DFT results

Q: What does DSH give for Ag1 Ba1 Na1 S4 Sn1 [I-4]?
A: The calculated smallest direct gap is 3.175 eV.

Task: estimate the PET-OMat-S (machine-learned potential) result for Hf3 Ir2 Nb3 [Pmm2].
Answer: shear modulus (Hill average) 61.69 GPa, Young's modulus (Hill average) 166.1 GPa, Poisson's ratio (Hill average) 0.346, longitudinal speed of sound in a polycrystal 4.396 km/s, transverse speed of sound in a polycrystal 2.133 km/s and elastic Debye temperature 270.5 K

Q: What does HSE06 hybrid DFT give for As1 P1 [C2/m]?
A: The calculated band gap is 0.00 eV.
In experiments on As1 P1 (alloy, Cmce), the band gap is 0.23 eV (FTIR absorption).

Task: estimate the PBEsol+DMFT result for CaCuO2 [Cmmm].
Answer: largest lasting moment of a d shell in the paramagnet 0.781 μB and largest instantaneous moment of a d shell 0.916 μB

Q: What does PET-OMat-S (machine-learned potential) give for NiRu3Co2 [Amm2] (+3% biaxial strain in the (100) plane)?
A: The energy relative to the unstrained cell is 28.12 meV/atom and the mean in-plane stress, positive in tension is 11.53 GPa.

Task: estimate the HSE12s result for Ga2 O2 Ti5 Zr1 [Amm2].
Answer: calculated band gap 0.00 eV

Q: What does SCAN+rVV10 give for W2VS5Te [P3m1]?
A: The formation energy is -0.78 eV/atom.

Q: What does DFT (PBEsol) give for Ba3 O8 Rh2 Sr1 [P-3m1]?
A: The formation energy is -1.78 eV/atom.